First-principles data

At the B3LYP level, cubic Hf$_{3}$N$_{4}$ shows a compression modulus of 161 GPa. As measured, Hf3N4 (I-43d) has a bulk modulus of 227 GPa (cubic (c-Hf3N4)).
At the vdW-DF-cx, Reuss's bound, as under hydrostatic pressure level, triclinic CuWO$_{4}$ shows a compression modulus of 85 GPa. As measured, it has a bulk modulus of 139 GPa (triclinic cuproscheelite, high-pressure powder x-ray diffraction).
According to revPBE+D3, rock-salt EuSe (Fm$\bar{3}$m) has a compression modulus of 48 GPa. In experiments on it, the bulk modulus is 53 GPa (cubic).
At the MS2 level, body-centered orthorhombic BeH$_{2}$ shows a compression modulus of 26 GPa.
According to HSE, galenobismutite (PbBi$_{2}$S$_{4}$) (remark: it relaxed far from the starting structure) has a compression modulus of 29 GPa. In the lab, it shows a bulk modulus of 51 GPa (galenobismutite, single crystal, third-order Birch-Murnaghan fit to 20.9 GPa, X-ray diffraction under pressure).
According to LDA, C14 TiCr2 (P63/mmc) has a compression modulus of 228 GPa. As measured, TiCr2 (P63/mmc) has a bulk modulus of 159 GPa (C14).
According to vdW-DF2, rock-salt PbSe (Fm$\bar{3}$m) has a compression modulus of 40 GPa. In the lab, it shows a bulk modulus of 54.1 GPa (298 K).
At the r2SCAN, Reuss's bound at 300 K level, zinc-blende CdS (F-43m) shows a compression modulus of 59 GPa. In the lab, CdS (P63mc) shows a bulk modulus of 59 GPa.